Computed values

formula & space group & case & functional & volume [Å^3/atom] & observed \\
\hline
rhodium bromide (RhBr$_3$) & C2/m, no. 12 & under 2 GPa & LDA & 22.9 & - \\
Cr$_3$N & P6$_3$22, no. 182 & -4.5% biaxial strain parallel to (0001) & HSE06 & 9.3 & - \\
L10 PtV & - & +2% uniaxial deformation along [001] & optB88-vdW & 14.5 & unstrained PtV (P4/mmm): volume 14.08 Å³/atom (diffraction) \\
ordered In$_{0.5}$Ga$_{0.25}$Al$_{0.25}$Sb$_{0.75}$As$_{0.25}$ & P1, no. 1 & -2% biaxial strain parallel to (001) & HSE06 & 29.6 & - \\
ordered CdS$_{0.25}$Se$_{0.5}$Te$_{0.25}$ & R3m, no. 160 & - & r²SCAN & 23.5 & - \\
VBaO$_2$H & P4/mmm, no. 123 & - & SevenNet-l3i5 (machine-learned potential) & 13.3 & - \\
Ca$_4$PBr$_5$ & C2/m, no. 12 & - & MS0 & 31.3 & - \\
TiSiS$_4$ & I4$_1$/amd, no. 141 & - & PET-OMat-S (machine-learned potential) & 19.7 & - \\
zinc telluride (ZnTe) & R3m, no. 160 & - & Stillinger-Weber (force field) & 28.4 & ZnTe (F-43m): volume 28.08 Å³/atom (diffraction) \\
YTi2Ir2 & Fmmm & - & r²SCAN+SOC & 19.2 & - \\
Y$_5$P & C2/m, no. 12 & - & PET-MAD-S 1.6 (machine-learned potential) & 31.2 & - \\
dialuminum triselenide (Al$_2$Se$_3$) & Imm2, no. 44 & - & r²SCAN & 25.3 & Al2Se3 (Cc): volume 24.63 Å³/atom (diffraction) \\